| formula | symmetry | case | theory | remark | mean atomic volume [A^3/atom] | measured |
|---|---|---|---|---|---|---|
| O | #136 | 4 GPa | rev-vdW-DF2 | - | 13 | - |
| MgLaFe | C2/m | at 2 GPa | GGA-PBEsol | - | 22 | - |
| CrPt5 | P4/mmm | - | r²SCAN | doubtful | 15 | - |
| TaCo2Al | Fm-3m | - | WC | - | 13 | - |
| CeFeSi | #129 | +1.5% isotropic strain within the (001) plane | GGA-PBEsol | - | 18 | - |
| MgAgAs-type HfNiSn | - | - | GGA-PBEsol | doubtful | 18 | volume 18.77 Å³/atom (diffraction) |
| PbTi₂NbO₆ | #225 | 8 GPa | MACE-MPA-0 (machine-learned potential) | - | 12 | - |
| MnAu₉Co₂ | #123 | - | PET-OMat-S (machine-learned potential) | - | 17 | - |
| Sc₄ZrS | #15 | 2 GPa | r²SCAN | - | 22 | - |
| ZrSiO₄ | #65 | - | vdW-DF3-opt1 | - | 10 | ZrSiO4 (I41/amd): volume 10.95 Å³/atom (diffraction) |
| CsCl-type FeSi | - | - | PET-OMat-S (machine-learned potential) | - | 10 | - |
| CoNiSi₂ | #4 | +2.4% isotropic strain within the (010) plane | PET-OMat-S (machine-learned potential) | - | 11 | - |